DFT-HSE06 run on AcWN3 in Amm2, No. 38 finished: average volume per atom = 13.4 Å³ per atom
DFT-r2SCAN run on CsY2InSe4 in Pm finished: average volume per atom = 32.4 Å³ per atom
DFT-PBEsol run on CuRh2Te4 in C2/m, No. 12 finished: average volume per atom = 21.6 Å³ per atom
HSE06+D3 run on InNHCl in P21/c, No. 14 finished: average volume per atom = 15.4 Å³ per atom
DFT-r2SCAN run on In2HfO5 in Pnma, No. 62 finished: average volume per atom = 12.8 Å³ per atom
r²SCAN+U run on Cs7Fe8Ge15O44(AsO4) in P1, No. 1 finished: average volume per atom = 18.1 Å³ per atom
r²SCAN+U+rVV10 run on CuAl2Si4O12 in C2, No. 5 finished: average volume per atom = 11.1 Å³ per atom
DFT-r2SCAN run on LaNiZn in C2/m, No. 12 finished: average volume per atom = 20.4 Å³ per atom
DFT-r2SCAN run on Cs8(NO2)(N3)7 in Pmm2 finished: average volume per atom = 21.6 Å³ per atom
r²SCAN+rVV10 run on TlAc3O3 in C2/m, No. 12 finished: average volume per atom = 24.9 Å³ per atom
DFT-r2SCAN run on Pt2Al3 in P-3m1, No. 164 finished: average volume per atom = 15.9 Å³ per atom
DFT-r2SCAN run on MoRh2 in Cmcm finished: average volume per atom = 14.2 Å³ per atom
r²SCAN+rVV10 run on Sr3AlN3 in C2/m finished: average volume per atom = 16.7 Å³ per atom
r²SCANh run on La8PdTa7O31F in P1, No. 1 finished: average volume per atom = 13.6 Å³ per atom
DFT-HSE06 run on strontium manganite in Pm-3m, No. 221 finished: average volume per atom = 10.8 Å³ per atom; vs observed: SrMnO3 (P63/mmc): volume 11.64 Å³/atom (diffraction)
r²SCAN+rVV10 run on AlSeBr7 in Pc finished: average volume per atom = 33.5 Å³ per atom; vs observed: volume 34.65 Å³/atom (diffraction)